Computed values

SrPd$_2$AuGa$_2$ (Imma) was studied in DFT (r2SCAN), where its cell volume per atom equals 19.1 Å³ per atom.
TlMn$_3$AlO$_8$ (R3m) was studied in r2SCAN+rVV10, where its cell volume per atom equals 14.2 Å³ per atom.
Within DFT (r2SCAN), Ac$_3$Pt$_4$Si (P$\bar{6}$) is found to have a cell volume per atom of 26.3 Å³ per atom.
Within DFT-PBE, KAlS$_2$ (I$\bar{4}$m2) is found to have a cell volume per atom of 23.2 Å³ per atom.
Within DFT-PBEsol, lithium orthothiostannate (Li$_4$SnS$_4$) (P$\bar{4}$2$_1$c) is found to have a cell volume per atom of 18.4 Å³ per atom.
Within DFT (r2SCAN), dicalcium hexaborate (Ca$_2$B$_6$O$_{11}$) (P4bm) is found to have a cell volume per atom of 8.7 Å³ per atom.
Within DFT (r2SCAN), BaReO3 (C2/m) (no spin) is found to have a cell volume per atom of 17.2 Å³ per atom.
Within DFT (r2SCAN), Li$_3$Cr$_3$Te$_4$I$_4$ (R3m) is found to have a cell volume per atom of 29.1 Å³ per atom.
Ta$_2$Si$_3$Te (P4/nmm) was studied in r2SCAN+rVV10, where its cell volume per atom equals 17.1 Å³ per atom.
barium chromate (BaCrO$_4$) (P2$_1$/m) was studied in DFT-PBE, where its cell volume per atom equals 16.1 Å³ per atom. Measurements on BaCrO4 (Pnma) find a volume of 15.38 Å³/atom (diffraction).
Within DFT (r2SCAN), Mn$_2$CoH$_7$ (R$\bar{3}$m) is found to have a cell volume per atom of 8.4 Å³ per atom.
Within DFT (r2SCAN), CoScTe (Pnma) is found to have a cell volume per atom of 17.6 Å³ per atom.
Within DFT (r2SCAN), Mn$_5$SiC (Cmcm) is found to have a cell volume per atom of 11.2 Å³ per atom. When Mn5SiC (Cmc21) is measured, the volume is 11.16 Å³/atom (diffraction).
Cs$_3$MgCl$_5$ (I4/mcm) was studied in DFT-PBE, where its cell volume per atom equals 37.4 Å³ per atom.
RbCr$_2$F$_6$ (F222) was studied in r2SCAN+U, where its cell volume per atom equals 17.6 Å³ per atom.
Within DFT-PBE, TbNi2Sn2 (P21/m) is found to have a cell volume per atom of 19.6 Å³ per atom.